DFT results

Calculations on GaNbO4 (Pnc2) with r2SCAN yield a V/N of 10.6 Å^3/atom. When GaNbO4 (C2) is measured, the volume is 12.59 Å³/atom (diffraction).
With r2SCAN+U, we obtain for KMnGaF7 (Imma) a V/N of 14.3 Å^3/atom.
Calculations on NbB2 (I41/amd) with PBE yield a V/N of 9.3 Å^3/atom.
Calculations on B2 Fe2 Th1 (I4/mmm, tetragonal) with PBE yield a V/N of 13.0 Å^3/atom.
Calculations on NdC4SeBr (Pm) with r2SCAN+rVV10 yield a V/N of 19.5 Å^3/atom.
Calculations on UNi2P2 (I4/mmm) with r2SCAN yield a V/N of 14.3 Å^3/atom.
With r2SCAN, we obtain for O6 Pb1 Ta2 (P4/mmm, tetragonal) (spin-unpolarized) a V/N of 13.8 Å^3/atom.
Calculations on Mn1 O6 Pb1 Te1 (P312, trigonal) with r2SCAN+rVV10 yield a V/N of 13.4 Å^3/atom.
With r2SCAN, we obtain for Bi1 Gd5 Pd2 (I4/mcm, tetragonal) a V/N of 27.1 Å^3/atom.
Calculations on Ge1 P1 (Fm-3m, cubic) with r2SCAN+rVV10 yield a V/N of 16.9 Å^3/atom. As measured, Ge1 P1 (C2/m) has a volume of 20.75 Å³/atom (90 K, diffraction).
Calculations on Ni1 S3 (P21/m, monoclinic) with PBE yield a V/N of 24.9 Å^3/atom.
Calculations on Mo3 Sn1 Ti1 (R3m, rhombohedral) (spin-unpolarized) with r2SCAN yield a V/N of 16.5 Å^3/atom.
Calculations on Ag1 Cr2 S4 (R3m, rhombohedral) with r2SCAN+rVV10 yield a V/N of 17.7 Å^3/atom.
Calculations on Cs4 O12 Ra1 U3 (Fmm2, orthorhombic) with r2SCAN+rVV10 yield a V/N of 20.6 Å^3/atom.
Calculations on As1 Cr1 Te3 (P21/m, monoclinic) with r2SCAN+rVV10 yield a V/N of 27.4 Å^3/atom.
With r2SCAN, we obtain for As1 Ir1 Y1 (Pnma, orthorhombic) a V/N of 18.8 Å^3/atom.
With PBE, we obtain for I2 Ir1 La2 (R-3m, rhombohedral) a V/N of 38.1 Å^3/atom.
Calculations on Bi1 Br1 Ca1 O2 (Cmcm, orthorhombic) with optB86b-vdW yield a V/N of 19.6 Å^3/atom.
With PBE, we obtain for CsCl-type YbIr a V/N of 19.4 Å^3/atom. Experiment gives it a volume of 18.73 Å³/atom (diffraction).
With HSE06, we obtain for La1 O3 Y1 (P3m1, trigonal) a V/N of 14.9 Å^3/atom.
With r2SCAN, we obtain for MnTiO4 (I41/a) a V/N of 9.8 Å^3/atom.
With r2SCAN+D4, we obtain for C4S6 (P21/c) a V/N of 19.3 Å^3/atom. Experiment gives C4S6 (P21/c) a volume of 19.62 Å³/atom (293 K, diffraction).
Calculations on double perovskite Sr2CuIrO6 with r2SCAN yield a V/N of 12.3 Å^3/atom.
Calculations on Mg1 O6 V2 (C2, monoclinic) with r2SCAN yield a V/N of 17.0 Å^3/atom. Experiment gives Mg1 O6 V2 (C2/m) a volume of 11.28 Å³/atom (diffraction).
Calculations on Cu1 Te3 Tl4 (I4/mcm, tetragonal) with r2SCAN+rVV10 yield a V/N of 28.6 Å^3/atom.
With r2SCAN, we obtain for BaNi3Sb3 (Pm-3) a V/N of 23.8 Å^3/atom.
Calculations on Sc5As3P (P63/mcm) with r2SCAN yield a V/N of 19.0 Å^3/atom.
Calculations on Cl6 Mg1 Mn1 (R-3, rhombohedral) with PBE yield a V/N of 22.4 Å^3/atom.
With r2SCAN, we obtain for Co1 Hf2 Os1 (Fm-3m, cubic) a V/N of 16.6 Å^3/atom.
Calculations on Ba1 Fe2 O5 Sr1 (C2, monoclinic) with r2SCAN+rVV10 yield a V/N of 15.1 Å^3/atom.
With r2SCAN, we obtain for cryolite-type Na3LuF6 (P21/c, monoclinic) a V/N of 13.7 Å^3/atom.
With r2SCAN, we obtain for YIr2Be2 (I4/mmm) a V/N of 15.1 Å^3/atom.